DFT results

Cl1 Cr1 O1, ultrathin sheet, strained +2.4% along both in-plane axes | PBEsol | calculated Eg 0.59 eV
B2 Mo3 P2 W3 [Amm2, No. 38], +2% biaxial strain parallel to (001) | PBEsol | distance from W to its farthest first-shell neighbor 3.133 Å | out-of-plane strain ε⊥ for the (001) orientation -1.448 %
C5 Si4 Sn1 [I-4m2, No. 119], [100], [001] shear strain component = +1.8% | PBEsol+D3 | hole effective mass (harmonic mean over directions) 0.535 m_e | energy difference ΔE with respect to the unstrained lattice 2.240 meV atom⁻¹ | shear stress 3.487 GPa
alpha-quartz SiO2 [P3221, No. 154] | PBEsol | electron effective mass 0.50 m_e [experiment: SiO2 (amorphous): electron mass 0.5 m_e (film, tunnelling effective mass, thermally grown thin oxide, Fowler-Nordheim tunnelling)]
Mg2 S1 Se1 [P3m1, No. 156] | PBE | D_calc 2.662 g/cm^3 | nearest-neighbor distance averaged over all atoms 2.498 Å | unit-cell parameter a 4.149 Å | c-axis length 6.679 Å | average distance from the Mg site to its 4 nearest neighbors 2.530 Å
rhombohedral GeTe, -1% biaxial strain parallel to (11-20) | PBE | average volume per atom 28.3 Å^3/atom [experiment: unstrained GeTe (Fm-3m): volume 27.16 Å³/atom (diffraction)]
Sn3Si5 [C2/c], -1.2% uniaxial strain along [100] | PBE | unit-cell parameter a 8.262 Å | unit-cell edge length b 11.83 Å | c-axis length 9.327 Å | D_calc 4.033 g/cm^3 | nearest-neighbor distance averaged over all atoms 2.453 Å | shortest Si–neighbor distance in the first coordination shell 2.353 Å
Al1 Bi1 N2 [P4/mmm, No. 123] | PBEsol | DOS near EF (about ±0.2 eV) 0.191 states/eV per atom
InGa2Sb3 [C222] | PBEsol | bulk elastic modulus 48 GPa
body-centered cubic Nb | r²SCAN | average volume per atom 18.0 Å^3/atom [experiment: volume 17.98 Å³/atom (diffraction)]
Cl1 Cu1 [P42/ncm, No. 138] | PBE+D3(BJ) | energy relative to the I41/amd phase -1.51 meV atom⁻¹
InGaPSb [Pmm2], +2% biaxial strain in the (001) plane | B3PW91 (remark: doubtful: the run may have ended in a false, metastable or unconverged electronic or spin state) | calculated direct band gap 0.267 eV
Cd1 Hg1 S1 Te1 [R3m, No. 160] | Stillinger-Weber (force field) | modulus of rigidity (Hill average) 20.70 GPa | Young's modulus (Voigt–Reuss–Hill average) 54.71 GPa | C11 79.91 GPa | C12 38.36 GPa | C13 34.35 GPa | C33 85.63 GPa
Hf1 O4 Sn1 [Cmmm, No. 65], +0.8% biaxial strain parallel to (100) | PBE | electron effective mass 0.32 m_e
Ge1 O2 Pb1 [P4/nmm, No. 129] | rev-vdW-DF2 | average volume per atom 17.6 Å^3/atom
Bi1 Mn3 Ni3 P2 [P-6, No. 174] | PBE | average volume per atom 13.5 Å^3/atom
Sn3SiGe4 [P3m1], -1.2% biaxial strain in the (11-20) plane | PET-OMAD-S+D3(BJ) (machine-learned potential) | average volume per atom 25.5 Å^3/atom
Mo1 Se4 W1 [P-6m2, No. 187] | PBEsol | calculated Eg 0.86 eV [experiment: Mo0.5W0.5Se2 (monolayer, P63/mmc): optical gap 1.57 eV (monolayer, 300 K, photoluminescence)]
L12 Pt3In, +1.6% biaxial strain parallel to (111) | SevenNet-l3i5 (machine-learned potential) | energy difference ΔE with respect to the unstrained lattice 6.106 meV atom⁻¹ | ⟨σ∥⟩ (tension positive) 3.505 GPa
Ge1 Ru4 Si3 [Pm, No. 6] | PBE | DOS near EF (about ±0.2 eV) 0.713 states/eV per atom
CuSn3O4 [P4mm], -1% biaxial strain in the (001) plane | LDA | DOS near EF (about ±0.2 eV) 0.209 states/eV per atom
C3 Cr2 Nb2 [I4/mmm, No. 139] | PBE | total magnetic moment per atom 0.21 Bohr magnetons per atom
NbW2 [I4/mmm] | SCAN | calculated Eg 0.00 eV
Pt1 Sn2 [I4/mmm, No. 139] | rSCAN | DOS near EF (about ±0.2 eV) 0.495 states/eV per atom | average Fermi velocity 9.027 10⁵ m/s